Computed values

compound & functional & result & measured \\
\hline
MgO (magnesium monoxide) & RPBE & second-order elastic constant C33 243 GPa; second-order elastic constant C44 136 GPa; second-order elastic constant C66 136 GPa & C44 156.13 GPa (single crystal, 298 K) \\
jacobsite (manganous ferrite) & HSE & theoretical band-gap energy 1.64 eV & MnFe2O4 (Fd-3m): optical gap 1.5 eV (nanostructure, 6 nm, diffuse reflectance) \\